Q: What does r²SCAN+rVV10 give for Tl2HgSnS4 in I-42m?
A: The mean atomic volume is 25.5 Å3/atom.

Q: What does r²SCAN+rVV10 give for Ga2SbS4 in I4/m?
A: The mean atomic volume is 23.4 Å3/atom.

Q: What does r²SCAN give for La3MgC in C2/m?
A: The mean atomic volume is 28.6 Å3/atom.

Task: estimate the r²SCAN+rVV10 result for FrNaBr2 in P4/nmm.
Answer: mean atomic volume 37.9 Å3/atom

Task: estimate the r²SCAN result for Ca2Pd21Si6 in Fm-3m.
Answer: mean atomic volume 15.5 Å3/atom

Task: estimate the r²SCAN+rVV10 result for Ba2AuGaP in P21/m.
Answer: mean atomic volume 29.9 Å3/atom

Task: estimate the r²SCAN result for Na3TlF7 in Cm.
Answer: mean atomic volume 13.6 Å3/atom

Measurements on K2BaS12O12 (P2/c) find a volume of 19.73 Å³/atom (diffraction).
Task: estimate the r²SCAN result for K2BaS12O12 in P2/c.
Answer: mean atomic volume 20.3 Å3/atom

Q: What does r²SCAN+rVV10 give for Ba2SbO2SI in P21/m?
A: The mean atomic volume is 26.8 Å3/atom.

As measured, C26H14Cl2N2O4 (P-1) has a volume of 11.18 Å³/atom (296 K, diffraction).
Q: What does r²SCAN+rVV10 give for C26H14Cl2N2O4 in P-1?
A: The mean atomic volume is 10.5 Å3/atom.

Q: What does r²SCAN give for Cs2Tl4O7 in P-31m?
A: The mean atomic volume is 18.0 Å3/atom.

Task: estimate the r²SCAN+U result for copper metaphosphate (CuP2O6) in C2/c.
Answer: mean atomic volume 11.3 Å3/atom

Q: What does r²SCAN+U+rVV10 give for RbFeBr3 in P-1?
A: The mean atomic volume is 32.1 Å3/atom.

Task: estimate the r²SCAN result for Rb2YF5 in Pnma.
Answer: mean atomic volume 17.8 Å3/atom

Q: What does r²SCAN give for Sr2In3Ge in Pmm2?
A: The mean atomic volume is 30.6 Å3/atom.

Q: What does r²SCAN+rVV10 give for Ag2Cl6F in C2/c?
A: The mean atomic volume is 24.8 Å3/atom.

Task: estimate the r²SCAN result for Y8Pd24Al in Pm-3m.
Answer: mean atomic volume 17.2 Å3/atom

Q: What does r²SCAN give for UFe2P2 in I4/mmm?
A: The mean atomic volume is 14.2 Å3/atom.

Q: What does r²SCAN give for LaNi4Al6 in P-6m2?
A: The mean atomic volume is 15.0 Å3/atom.

Task: estimate the r²SCAN+rVV10 result for Li2PbThBr8 in P-1.
Answer: mean atomic volume 32.3 Å3/atom

Task: estimate the r²SCAN result for LiNbCoAl in F-43m.
Answer: mean atomic volume 12.9 Å3/atom

Q: What does r²SCAN give for YCo5P3 in Pnma?
A: The mean atomic volume is 12.1 Å3/atom.

Task: estimate the r²SCAN+U result for Li6CrO5Br in I-4m2.
Answer: mean atomic volume 11.5 Å3/atom

Q: What does r²SCAN+rVV10 give for C18H28F6O6Zn in P-1?
A: The mean atomic volume is 8.9 Å3/atom.